Simulation summary

Calculations on ScWO4 [Cmmm] (temperature: 300, mass of: W, mass: 98.0) with Boltzmann equation in r2SCAN+U, with W's mass set to 98 (remark: without scattering by spins) yield a Tr(κ_ph)/3 at T = 300 K from the phonon Boltzmann equation at the r2SCAN+U level, with one atomic species assigned a different mass of 22.06 W m-1 K-1, a largest eigenvalue of the κ_l tensor at 300 K (Peierls–Boltzmann equation, r2SCAN+U, mass of one species rescaled) of 31.82 W m-1 K-1, a κ_lat along the lowest-conductivity axis (T = 300 K, BTE, r²SCAN+U, mass of one atomic species changed) of 15.23 W m-1 K-1, a lattice thermal conductivity anisotropy ratio κ_max/κ_min at 300 K (BTE, r2SCAN+U, one element's mass changed) of 2.09, an isotopically pure κ_lat at 300 K (orientational average, phonon BTE, r²SCAN+U, mass substitution on one element) of 22.13 W m-1 K-1 and a lattice thermal conductivity along the a axis at 300 K from the Boltzmann transport equation using r²SCAN+U, with the mass of one element altered of 19.14 W m-1 K-1.
Calculations on MgZrN2 [I41/amd] with r2SCAN+rVV10 yield a shear modulus μ of 145 GPa and a Young's modulus of 352 GPa.
Calculations on SrCa3Hf4O12 [Pm] with r2SCANh yield a total magnetic moment per atom of 0.00 μB per atom.
Calculations on ScIr2B2 [Fddd] with r2SCAN meta-GGA yield a compression modulus of 212 GPa.
With r2SCAN meta-GGA, we obtain for ZnIn2SnSb4 [I-42m] a compression modulus of 45 GPa.
Calculations on Ca3Ga2Ge2SiO12 [I41/acd] with HSE06 hybrid DFT yield a calculated E_g (direct) of 5.30 eV, a ρ of 4.65 g/cm^3 and an energy relative to competing phases of 24 meV atom⁻¹.
With r2SCAN meta-GGA, we obtain for the (123) Fe5Al6 surface [Immm] a surface energy per unit area of 1.68 J m-2.
With r2SCAN with independent particles and HSE06's gap, where absorption reaches 1 per μm, we obtain for Ba3MgTa2O9 [P-3m1] (gap: HSE06, wavelength: 589, thickness: 500) (remark: by direct transitions alone, 0.34 eV above the indirect gap) a photon energy at which the absorption coefficient reaches 1 μm⁻¹ of 5.25 eV.
Calculations on Fe2PdAl2B2 [Cmmm] with r2SCAN meta-GGA yield a V/N of 10.6 Å³ per atom.
Calculations on Hf3BN2 [Cmcm] with r2SCAN, quasi-harmonic to first order yield a direction-averaged linear expansion coefficient α_L(300 K) computed with the r2SCAN functional of 6.1 10⁻⁶/K, an average linear thermal expansion coefficient from 300 to 1000 K calculated with r2SCAN of 7.22 10⁻⁶/K, a mode-averaged Grüneisen parameter at 300 K calculated with the r²SCAN functional of 1.64 and a r2SCAN thermal pressure coefficient at 300 K of 4.47 MPa/K.
With r2SCAN+rVV10, we obtain for Sr2NbO4 [I4/mmm] a ΔE_f of -3.10 eV per atom.
With r2SCAN meta-GGA, we obtain for Na3BS3 [C2/c] a V/N of 20.3 Å³ per atom. As measured, it has a volume of 20.90 Å³/atom (diffraction).
Calculations on PrGaC [Cmcm] with r2SCAN meta-GGA (remark: 4f moments left out) yield a total magnetic moment per atom of 0.00 μB per atom.
With PBEsol, for the best-conducting or the mean polarisation, we obtain for SrLaTe2 [R-3m] (wavelength: 1064, thickness: 10) an energy of the first plasmon for the polarisation of highest conductivity or averaged over polarisations of 1.22 eV.
Calculations on Sr2VBr6 [C2/m] (temperature: 300) with Boltzmann equation in r2SCAN+U+rVV10 (remark: without scattering by spins) yield an orientation-averaged phonon thermal conductivity at T = 300 K from r²SCAN+U Boltzmann transport calculations of 1.79 W m-1 K-1 and a κ_lat along the lowest-conductivity axis (T = 300 K, BTE, r²SCAN+U) of 0.97 W m-1 K-1.
With r2SCAN+rVV10, we obtain for the (100) SrY2Se4 surface [Pnma] an IP of 5.06 eV.
Calculations on Hf2NbIn [P4/mmm] with r2SCAN meta-GGA yield a ΔE_f of -0.18 eV per atom.
With r2SCAN meta-GGA, we obtain for GaAlSb2 [R3m] an energy of the next band above the CBM at the same k-point, relative to the CBM of 1.12 eV, a minimum energy spacing between the highest and second-highest valence bands near the band edge of 0.00 eV, a lowest hole effective mass in any crystal direction of 0.32 m_e, a maximum eigenvalue of the hole effective-mass tensor of 0.34 m_e, an abs(E_v↑ − E_v↓) of 0.00 eV and an energy separation to the next band at the valence band maximum of 0.00 eV.
Calculations on CuBeGaSe3 [C2221] with r2SCAN meta-GGA yield a compression modulus of 73 GPa.
With r2SCAN meta-GGA, we obtain for Ga3O3N [R-3m] a ρ of 6.25 g/cm^3, an energy relative to competing phases of 46 meV atom⁻¹ and an E_coh per atom of 4.71 eV per atom.
With Boltzmann equation in r2SCAN+U, we obtain for K2CeMnO4 [P2/c] (temperature: 300) a mean relative phonon linewidth at 300 K (BTE, r2SCAN+U) of 7.16 %.
With r2SCAN meta-GGA, we obtain for TiVS3 [R-3] a ΔE_f of -1.48 eV per atom.
Calculations on ScZr4N4 [I4/m] with r2SCAN meta-GGA yield a square root of the Fermi-surface average of v_F² of 4.75 10⁵ m/s, a Drude plasma frequency for E ∥ a of 3.68 eV, a b-axis plasma frequency of 3.68 eV and an ω_p,c of 4.85 eV.
Calculations on Mg2RhAg [P4/mmm] with anisotropic Eliashberg theory in r2SCAN yield an anisotropic Eliashberg T_c (r2SCAN, with any spin-orbit correction) of 0.0 K.
Calculations on Y6As5 [C2/m] with DFT (PBEsol) yield a V/N of 25.4 Å³ per atom.
With r2SCAN, at 300 K with vibrations, we obtain for Heusler Co2MnGa [Fm-3m] a r2SCAN volume at 300 K including vibrational effects of 11.60 Å³ per atom.
Calculations on Sr4AuZn3 [Pmm2] with r2SCAN meta-GGA yield a ρ of 5.00 g/cm^3, an energy relative to competing phases of 5 meV atom⁻¹, an E_coh per atom of 2.24 eV per atom and an electronic DOS g(E_F) of 0.75 per eV per atom.
With r2SCAN meta-GGA, we obtain for Li3LuO3 [R-3] a r2SCAN-BTE κ_l ∥ a at 300 K of 4.77 W m-1 K-1, a b-axis lattice thermal conductivity at 300 K from the Boltzmann transport equation with r2SCAN of 4.77 W m-1 K-1, a c-axis κ_lat at 300 K from first-principles Boltzmann transport (r²SCAN) of 4.02 W m-1 K-1, a thermal-conductivity-weighted median phonon mean free path at 300 K from r2SCAN BTE calculations of 51.2 nm, a directionally averaged lattice thermal conductivity κ_l at 300 K for a monoisotopic composition (Peierls–Boltzmann equation, r2SCAN) of 4.53 W m-1 K-1 and a fractional four-phonon contribution to the inverse lifetime of heat-carrying phonons at 300 K from Boltzmann transport theory at the r2SCAN level of 5.1 %.
With r2SCAN with independent particles and HSE06's gap, at 589 nm, we obtain for Sr2ZnGe2O7 melilite a birefringence at 589 nm (if below the direct band gap) of 0.036 and an index of refraction at λ = 589 nm (if hν is below the direct bandgap) of 1.73.
With HSE06 with independent particles, at long wavelengths, we obtain for Cu2InAlSe2S2 [P1] a long-wavelength birefringence in the independent-particle approximation with HSE06 bands of 0.038 and a n(0) (HSE06, IPA) of 2.52.
Calculations on the (0001) Sr3Co(CN)3 surface [P63/m] (spin-restricted) with r2SCAN meta-GGA yield a surface energy per unit area of 0.71 J m-2.
Calculations on FeNiAs [Pm] with r2SCAN meta-GGA yield a ρ of 8.17 g/cm^3, an energy relative to competing phases of 73 meV atom⁻¹, an E_coh per atom of 4.18 eV per atom and an electronic DOS g(E_F) of 0.28 per eV per atom.